1. KCu7O4 in C2/m: PBE+D4 harmonic mean of the directional hole effective masses 1.033 m_e
2. CuAu-ordered GaAlAs2 in P-4m2, -1.5% biaxial strain in the (001) plane, other dimensions held: PBE mean NN distance 2.459 Å, shortest As–neighbor distance in the first coordination shell 2.457 Å, maximum first-shell bond length around arsenic 2.466 Å
3. MgZnO2 in P3m1, P3m1 order with 50% unlike pairs: PBE mean atomic volume 12.3 Å³/atom
4. bismuth antimonate in P-4m2, at 5 GPa: r²SCAN mean atomic volume 12.3 Å³/atom [experiment: BiSbO4 (C2/c) at ambient pressure: volume = 12.86 Å³/atom (293 K, diffraction)]
5. MgZnW2O8 in P2, -1.2% uniaxial strain along [001]: PET-OMAD-S+D3(BJ) (machine-learned potential) mean atomic volume 10.7 Å³/atom
6. Mg3ZnSe4 in P3m1: MACE-MPA-0+D3(BJ) (machine-learned potential) stiffness matrix element C44 15.11 GPa, Poisson's ratio νH in the Hill approximation 0.345, longitudinal wave velocity of the polycrystalline aggregate 4.544 km s⁻¹, aggregate shear-wave velocity VS 2.210 km s⁻¹, Debye temperature from elastic constants 251.9 K
7. BaSrV3O9 in Cc: PBE+U magnetic moment per atom 0.07 μ_B/atom
8. InBP2 in P3m1: PBE bulk modulus B 80 GPa